Na2O2 in P63/mmc by r2SCAN+rVV10 => volume 12 Å³/atom; vs experiment: Na2O2 (P-62m): volume 12.40 Å³/atom (diffraction)
Yb2RhAg3 in R-3m by r2SCAN => volume 20 Å³/atom
CoNiSi4 in P4/mmm by r2SCAN => volume 13 Å³/atom
TmPS in Pnma by r2SCAN => volume 19 Å³/atom
NbMo2 in I4/mmm by PBEsol => volume 16 Å³/atom
Li3LaS2I2 in R-3m by r2SCAN+rVV10 => volume 25 Å³/atom
Zr2HIBr5 in Cm by optB86b-vdW => volume 28 Å³/atom
Cs2Ge2Br3Cl3 in P1 by r2SCAN => volume 38 Å³/atom
Pb2Si2PoO8 in C2/m by r2SCAN+rVV10 => volume 13 Å³/atom
KAlF4 in P4/mbm by r2SCAN => volume 13 Å³/atom; vs experiment: volume 13.05 Å³/atom (diffraction)
K3Si3B2O10Cl in C2 by r2SCAN => volume 14 Å³/atom
CaTaN2 in R-3m by r2SCAN => volume 12 Å³/atom
Li2GeTe2 in P-3m1 by r2SCAN+rVV10 => volume 24 Å³/atom
KI2O5F in P21 by r2SCAN+rVV10 => volume 18 Å³/atom
Lu3Cu4Si4 in Immm by r2SCAN+rVV10 => volume 16 Å³/atom
BiPSeS3 in P-1 by r2SCAN+D4 => volume 26 Å³/atom